tetragonal Hf2GeSiO8 (space group I-4m2), +1.5% shear, axes [110] and [001] by DFT-PBEsol → average nearest-neighbor distance 1.759 Å, distance from hafnium to the closest atom in its first coordination shell 2.084 Å, longest center-to-vertex distance in the Hf coordination polyhedron 2.312 Å
monoclinic ZnSiN2 (space group P2_1/c), -0.5% equibiaxial strain in (001) by DFT (LDA) → average electron effective mass 0.39 mₑ
rhombohedral FeOsLi2N6 (space group R-3) by DFT-PBE → near-Fermi-level density of states (DOS, window half-width ≈ 0.2 eV) 0.548 states/eV per atom, spin polarisation near the Fermi level -43.37 %, highest spin moment of any atom 1.295 μ_B
CsCl-type InPd by DFT-PBE → volume per atom 18.0 A^3/atom
hexagonal AlHf6SiC4 (space group P-6m2), lattice parameters set to Ti6AlSiC4 values by DFT-PBE → near-Fermi-level density of states (DOS, window half-width ≈ 0.4 eV) 0.259 states/eV per atom
PtSnSe4, freestanding sheet by rev-vdW-DF2 → electron affinity (EA) 4.82 eV
rhombohedral TiBaO3 by DFT-r2SCAN → volume per atom 13.1 A^3/atom; vs measured: volume 12.85 Å³/atom (diffraction)
CsLi3S2 (space group P-3m1), -2% biaxial strain in the (0001) plane by DFT-r2SCAN (remark: doubtful) → harmonic mean of the directional hole effective masses 2.438 mₑ
sphalerite-type CdTe, lattice parameters set to HgTe values by DFT-HSE06 → computed electronic band gap 1.54 eV; vs measured: unstrained CdTe (zinc blende, F-43m): band gap 1.47 eV (298 K)
trigonal Co9NbTa2 (space group P-3m1), at 7.5 GPa by DFT (LDA) → near-Fermi-level density of states (DOS, window half-width ≈ 0.4 eV) 1.026 states/eV per atom
CuAu-ordered Al0.5In0.5As (space group P-4m2), [110] axis strained uniaxially by +1.6% by DFT-PBE → volume per atom 26.6 A^3/atom
Sr2HfPbO6 (space group I4/m) by AM05 → average electron effective mass 0.38 mₑ
Mg4Sn2SiGeO12 (space group R3) by MACE-MPA-0 (machine-learned potential) → G_VRH 102.2 GPa, E_VRH 258.3 GPa, C11 330.7 GPa, C12 120.2 GPa, C13 109.3 GPa, C33 300.7 GPa
cubic Hf (space group Fm-3m) by WC → C44 67.10 GPa, ν_H 0.313, longitudinal wave velocity of the polycrystalline aggregate 3.555 km/s, transverse elastic wave velocity in the polycrystal 1.856 km/s, Debye temperature derived from elastic moduli 221.5 K; vs measured: Hf (P63/mmc): longitudinal speed of sound 3671 m/s; Hf (hcp, P63/mmc): Poisson's ratio 0.289, transverse speed of sound 2000 m/s; Hf (phase not stated): Debye temperature 252 K (mostly from low-temperature calorimetry)
monoclinic AgHgPd2 (space group C2/m) by DFT-PBEsol → density of states at the Fermi energy 0.446 states/eV per atom
tetragonal AlScYN3 (space group I4mm), at 3 GPa by DFT-PBE → computed minimum direct band gap 0.545 eV
high-temperature clinoenstatite (MgSiO3) (space group C2/c) by HSE06@PBE → computed minimum direct band gap 6.899 eV; vs measured: MgSiO3 (enstatite, Pbca): band gap 8.8 eV (300 K, normal-incidence specular reflectance)
Ga4Al4P7As (space group P3m1), -1% uniaxial strain along [0001] by GLLB-SC → average electron effective mass 0.35 mₑ
rhombohedral MoHfCN (space group R3m) by DFT-PBEsol (remark: doubtful: it includes the strain energy of another functional's geometry) → formation energy per atom -0.99 eV/atom
rhombohedral Cr7Mo6 (space group R-3m) by DFT-PBE → bulk modulus B_0 255 GPa
rhombohedral Fe2BiLaO6 (space group R32), -1.6% equibiaxial strain in (0001) by DFT-PBEsol → near-Fermi-level density of states (DOS, window half-width ≈ 0.2 eV) 0.565 states/eV per atom, spin polarisation near the Fermi level -60.95 %, highest spin moment of any atom 2.548 μ_B, average in-plane normal stress (+ tensile, − compressive) -4.627 GPa
cubic LiI (space group Fm-3m), at 3 GPa by GW (G₀W₀@LDA) → computed electronic band gap 6.04 eV; vs measured: LiI (NaCl structure, Fm-3m) at ambient pressure: band gap 6.1 eV
rhombohedral AlInO3 (space group R-3c) by r²SCAN+D4 → average electron effective mass 0.31 mₑ
tetragonal SnTiCa2O6 (space group P4mm), lattice parameters set to Pb2TiSnO6 values by DFT-HSE06 → computed minimum direct band gap 4.032 eV